* VSnS4 (space group P-3m1): PBE+D3(BJ) volume 20 Å³/atom
* D023 Al3Hf (space group #139), external pressure of 2.5 GPa: r2SCAN density of states within about 0.2 eV of the Fermi level 0.269 states/eV per atom, melting point 1946 K; vs experimental value: Al3Hf (I4/mmm) at ambient pressure: melting point = 1863 K (assessed phase diagram)
* PtS2Se2Sn (space group #164): LAK hole mass (harmonic mean over directions) 0.802 m_e
* TaW3 (space group #225): LAK calculated band gap 0.0 eV
* Ge2S5SbSc (space group #156): GLLB-SC mean electron mass 0.74 m_e
* Cd8S5Se3 (space group #156): TPSS calculated band gap 0.9 eV
* YBi2O4Cl (space group P4/mmm): PBEsol static permittivity 24
* SeTeW, two-dimensional (2D) nanosheet: HSE06@PBE calculated smallest direct gap 1.749 eV
* Y3Ga2N5 (space group C2/m): PBEsol density 6.139 g/cm³, mean distance to the nearest neighbour 2.098 Å, lattice constant a 10.14 Å, lattice constant b 4.762 Å, lattice constant c 6.893 Å, β of the conventional cell 129.3 °
* SiC (space group P3m1): GW (G₀W₀@PBE) calculated smallest direct gap 3.808 eV; vs experimental value: SiC (3C, F-43m): smallest direct gap = 6.0 eV (298 K)
* HfLaNaO6Zr (space group #216), in the NaLaHfTiO6 lattice: r2SCAN mean distance to the nearest neighbour 2.146 Å, mean distance from the Zr site to its 6 nearest neighbours 1.996 Å
* La4Mn5As8 (space group Amm2): PBE volume 21 Å³/atom
* Li8O6Pt (space group #148), external pressure of 2.5 GPa: vdW-DF-cx mean electron mass 3.20 m_e
* t-O2Zr, +1.6% uniaxial deformation along [100]: PET-OMAD-S (machine-learned potential) energy relative to the unstrained cell 2.066 meV/atom, uniaxial stress, positive in tension 3.773 GPa
* AuH2KO2 (space group #6): PBEsol energy of formation -0.8 eV/atom
* IrRuSi4 (space group #166), +1% biaxial (0001) strain at constant perpendicular cell length: PBE density of states within about 0.2 eV of the Fermi level 0.555 states/eV per atom, energy relative to the unstrained cell 3.379 meV/atom, mean in-plane stress, positive in tension 3.476 GPa
* CSiO4 (space group F-43m): PBE0 calculated band gap 8.3 eV
* Sb2Te3, two-dimensional (2D) nanosheet: PBE+D3(BJ) electron affinity 4.1 eV
* FeMn5Sn2 (space group #38), external pressure of 5 GPa: AM05 net moment 1.2 μB/atom
* S2W (space group #194), +2.4% biaxial (0001) strain at constant perpendicular cell length: PBE+D3(BJ) lowest optical phonon at the zone centre (negative if imaginary) 26.73 cm⁻¹, mean electronic relative permittivity 11.78, long-wavelength refractive index (mean over directions) 3.433; vs experimental value: unstrained S2W (3R, R3m): electronic permittivity = 6.8 (along c, from reflectance at 0.83 um, at liquid-nitrogen temperature); unstrained S2W (layered, uniaxial, P63/mmc): refractive index = 2.44 (at 1550 nm, along c, spectroscopic ellipsometry)
* CoCuO6Sr2 (space group #123), +2% uniaxial deformation along [100]: PBEsol net moment 0.3 μB/atom
* W2S3Se (space group Pmc21): PET-OMAD-S+D3(BJ) (machine-learned potential) volume 17 Å³/atom
* Ge2NiPd (space group #11), +1.5% isotropic strain within the (001) plane: LDA lattice constant a 5.590 Å, lattice constant b 3.519 Å, lattice constant c 5.831 Å, density 8.988 g/cm³, mean distance to the nearest neighbour 2.376 Å, shortest distance from Ni to its first shell of neighbours 2.311 Å
* cubic perovskite CaO3Zr: PBE volume 14 Å³/atom; vs experimental value: volume = 12.99 Å³/atom (diffraction)
* BaTiO3 (space group Amm2): HSE06 calculated band gap 3.7 eV; vs experimental value: BaTiO3 (tetragonal, P4mm): band gap = 3.3 eV
* HfN6Zr5 (space group #10): PET-OMat-S (machine-learned potential) lowest optical phonon at the zone centre (negative if imaginary) 112.0 cm⁻¹
* CGe2SeTe5 (space group #156): r2SCAN (remark: doubtful) density of states within about 0.2 eV of the Fermi level 0.218 states/eV per atom
* O2Sn (space group #194): PET-OMat-S (machine-learned potential) volume 29 Å³/atom; vs experimental value: O2Sn (P42/mnm): volume = 11.92 Å³/atom (diffraction)
* MgTe2Zn (space group #160): GW (G₀W₀@PBE) calculated smallest direct gap 2.418 eV
* Ge9Si (space group #160): LDA elastic constant C33 168.1 GPa, elastic constant C44 51.57 GPa, Poisson's ratio (Hill average) 0.198, Vickers hardness (empirical estimate) 8.633 GPa, longitudinal speed of sound in a polycrystal 5.381 km/s, transverse speed of sound in a polycrystal 3.301 km/s
* O4Se2Si3 (space group #5): MACE-MPA-0 (machine-learned potential) (remark: without LO-TO splitting) top optical phonon 1067 cm-1
* Li2MnO8V3 (space group #160): PBE lattice constant a 5.795 Å, lattice constant c 14.81 Å, density 4.044 g/cm³, mean distance to the nearest neighbour 1.947 Å, shortest distance from Li to its first shell of neighbours 1.924 Å, longest distance from Li to its first shell of neighbours 2.109 Å